How well do first-principles methods describe Ho5Co4Si14 (P21/c)?

Volume: calculated: r²SCAN 15.92 Å³/atom | experiment: 16.06 Å³/atom (diffraction)